SrPbHf2O6 [#44], uniaxial [001] strain of -2%; DFT-PBEsol (remark: without LO-TO splitting); top zone-centre optical mode: 808 cm-1
HfAuCu4 [#216], biaxial ε_∥ = +2%, (001) plane; DFT-PBEsol (remark: without LO-TO splitting); top zone-centre optical mode: 332 cm-1
Zn3SnTe4 [#121]; DFT-r2SCAN (remark: without LO-TO splitting); top zone-centre optical mode: 178 cm-1
Ag3ScIn2Te6 [#5]; SevenNet-0 (machine-learned potential) (remark: without LO-TO splitting); top zone-centre optical mode: 217 cm-1
MgZn3Se4 [#215]; DFT-PBEsol (remark: without LO-TO splitting); top zone-centre optical mode: 299 cm-1
TaSi2 (tantalum disilicide) [#70], [100]–[001] shear strain: +4.5%; DFT-r2SCAN (remark: without LO-TO splitting); top zone-centre optical mode: 450 cm-1
4H-zinc sulfide, uniaxial [11-20] strain of +2.4%; DFT-PBEsol (remark: without LO-TO splitting); top zone-centre optical mode: 335 cm-1; vs observed: unstrained ZnS (F-43m): highest zone-centre phonon 277 cm⁻¹ (Raman scattering at room temperature)
La5ScIn2N2 [#139]; SevenNet-0 (machine-learned potential) (remark: without LO-TO splitting); top zone-centre optical mode: 471 cm-1